DFT results

beta-NbNO, biaxially strained by +1.5% in the (001) plane
functional: DFT-PBEsol
computed band-gap energy: 1.55 eV
experiment: NbNO (P21/c): band gap = 2.1 eV (film)

Be2HgZn3S6 in P3m1
functional: HSE06@PBE
computed band-gap energy: 1.92 eV